Calculated properties

Zn3Tl2Se4 [P-4m2]
functional: r2SCAN+rVV10
density: 6.86 g/cm³
energy above competing phases: 39 meV/atom
cohesive energy: 2.94 eV/atom

covellite CuS [P63/mmc]
functional: r²SCAN
formation energy: -0.28 eV/atom
expt.: formation enthalpy = -53.1 kJ/mol, or -0.275 eV/atom (covellite, 298.15 K)

ZrSb [Cmcm]
functional: r²SCAN
remark: the magnetic order is undecided
largest atomic moment: 0.08 μB
magnetisation: 0.03 T
size of the spin polarisation at Fermi level: 28 %
lead of parallel spins over the best other order: 1 meV per magnetic atom

TlRh3B2 [R3m]
functional: r2SCAN+rVV10
density: 11.16 g/cm³
energy above competing phases: 25 meV/atom
cohesive energy: 5.70 eV/atom
states at Fermi level: 0.50 per eV per atom

Pd7Zr3 [Pmmm], spin-unpolarized
functional: r²SCAN
volume: 16.4 Å³/atom

Er2Se2S [Immm]
functional: r2SCAN+rVV10
remark: 4f levels left out
calculated band gap: 1.32 eV

ilmenite SnTiO3
functional: r2SCAN+rVV10
density: 4.68 g/cm³
energy above competing phases: 24 meV/atom
cohesive energy: 5.95 eV/atom

LaPdSn [Pnma]
functional: r2SCAN+rVV10
formation energy: -0.99 eV/atom

TiO5Se [P4/n]
functional: HSE06
calculated least direct gap: 4.60 eV

(1 0 0)-oriented Sn5Au4Rb surface [I-4], different surface termination
functional: r²SCAN
remark: perhaps lowered by a distortion
surface energy: 0.46 J/m2

(1 1 0)-oriented B19 PtTi surface
functional: r2SCAN+rVV10
surface energy: 2.32 J/m2

Sc2Ba2O5 [Ima2]
functional: HSE06
calculated band gap: 4.21 eV

(10-10)-oriented CuLa3GeS7 surface [P63]
functional: r²SCAN
surface energy: 0.65 J/m2

Th2CN [R-3m]
functional: PBE
net magnetic moment: 0.00 μB/atom

defect complex of a threefold-coordinated vacancy and an adjacent niobium impurity in HfO2 at Δμ(O) = −1 eV
functional: r2SCAN (Freysoldt)
depth of the first electron: 2.25 eV
relaxation energy of the first electron: 1.16 eV
correlation energy U: 0.356 eV
binding energy: -0.493 eV

Pt2Ba2H [P-6m2]
functional: PBEsol, harmonic
lowest optical phonon at Γ (negative if imaginary) by PBEsol: -44 cm⁻¹
highest phonon at Γ without the LO shift by PBEsol: 1745 cm⁻¹
lowest phonon among the waves that double the cell (negative if imaginary) by PBEsol: -77 cm⁻¹
top of the phonon spectrum by PBEsol: 1968 cm⁻¹

CoYC2 [Amm2]
functional: r²SCAN
density: 5.98 g/cm³
energy above competing phases: 5 meV/atom
cohesive energy: 6.40 eV/atom
states at Fermi level: 0.35 per eV per atom

CuThAs2 [P4/nmm]
functional: r²SCAN
volume: 20.2 Å³/atom

NaH [Fm-3m]
functional: r²SCAN
density: 1.45 g/cm³
energy above competing phases: -288 meV/atom
cohesive energy: 1.99 eV/atom
expt.: density = 1.39 g/cm³ (relative density), cohesive energy = 1.98 eV per atom

cerussite (PbCO3) [Pnma]
functional: DD-r2SCANH with spin-orbit coupling
excess of the least direct gap over the band gap by DD-r2SCANH: 0.09 eV

Au on the Pd(100) seed (0.2 ML/s deposition at 340 K)
functional: PBE
terrace barrier: 0.594 eV
descent barrier: 0.502 eV

(1 0 1)-oriented Ni2SrGe2 surface [I4/mmm], spin-unpolarized
functional: r2SCAN+rVV10
work function: 4.43 eV

YIrSn [P-62m]
functional: r²SCAN
volume: 21.1 Å³/atom

CuKS [Pnma]
functional: r²SCAN
formation energy: -0.87 eV/atom

(1 0 0)-oriented body-centered cubic V surface
functional: r²SCAN
surface energy: 2.60 J/m2
expt.: V (bcc, Im-3m): mean surface energy = 2.5 J/m²

Zr4NaSe5 [R3m]
functional: r²SCAN
energy above competing phases: 21 meV/atom
states at Fermi level: 0.40 per eV per atom

strained Ir/Ni1/Co2/Cu1/Au1 stack (ε = −1%)
functional: PBEsol
strain energy of magnet and cap: 2.13 J/m²

ZnSO4·H2O [C2/c]
functional: r2SCAN+rVV10
volume: 9.6 Å³/atom
expt.: volume = 9.83 Å³/atom (diffraction)

Ru7Sc4Ge6 [Im-3m]
functional: r²SCAN
net magnetic moment: 0.00 μB/atom

Nb2CSe2 [P3m1]
functional: r2SCAN+rVV10
barrier to sliding: 2.17 meV/Å²

Ti2Al3LiO9 [P-3]
functional: HSE06
calculated least direct gap: 5.12 eV

magnesite (MgCO3)
functional: r²SCAN
hole self-trapping energy: 0.87 eV
depth of the self-trapped hole's level: 2.18 eV